CsSeCN (Pnma): theory against experiment

Highest zone-center phonon (calculated without LO-TO splitting). Experiment gives 2057 cm⁻¹ (powder, Raman). Calculations give 2059 cm⁻¹ with DFT-PBEsol, 2067 cm⁻¹ with MACE-MPA-0 (machine-learned potential) and 2092 cm⁻¹ with r2SCAN+rVV10.